Computed values

compound & space group & functional & result & experimental value \\
\hline
Mn3CuLiSe4 & Pccm & r2SCAN meta-GGA & formation energy -0.85 eV/atom & - \\
BiVO4 & Ama2 & DFT (PBE) & volume 15.4 Å³/atom & BiVO4 (Pbcn): volume 13.51 Å³/atom (diffraction) \\